* RbPtGa<sub>4</sub>Ge<sub>2</sub> (#123): r2SCAN+rVV10 ΔH<sub>f</sub> -0.30 eV/atom
* TlBiSi<sub>2</sub>O<sub>6</sub> (#15): r2SCAN ΔH<sub>f</sub> -2.21 eV/atom
* CaLuYO<sub>4</sub> (#62): an estimate of Ce³⁺'s light (PBEsol ΔSCF and a learned potential's force constants, scaled to measurement) estimated photon energy of 5d → 4f emission from trivalent cerium 2.63 eV
* CoNiSb (#216): r2SCAN magnetic moment per atom 0.00 Bohr magnetons per atom